Calculated properties

* ordered AlP<sub>0.5</sub>As<sub>0.5</sub> (P-4m2): HSEsol computed band-gap energy 1.87 eV
* Si<sub>6</sub>SnGe<sub>5</sub> (P31m): r2SCANh computed band-gap energy 1.07 eV
* Si5CSn4 (P1): HSE (remark: doubtful: the step to a band edge, which was taken from another method's bands, may not hold here) computed band-gap energy 0.00 eV
* TaNbS4 (Cm), sheet, 1 layer: PW91 computed band-gap energy 0.00 eV
* Co2CrFe3O8 (R-3m): GGA-PBE (remark: not the ground state) computed band-gap energy 0.00 eV
* wurtzite ZnSe (P63mc), (10-10) surface, 3.5 Å film: HSE06@PBE computed band-gap energy 3.30 eV [experiment: bulk ZnSe (wurtzite, P63mc): band gap = 2.8 eV]
* rutile GeO2 (P42/mnm), (100) surface, 6.6 Å film: LDA computed band-gap energy 2.38 eV [experiment: bulk GeO2 (rutile, P42/mnm): band gap = 4.6 eV (single crystal, spectroscopic ellipsometry)]
* YbO (Fm-3m): GGA-PBE (remark: doubtful) computed band-gap energy 0.00 eV [experiment: YbO (Fm-3m): band gap = 0.25 eV (film, optical absorption)]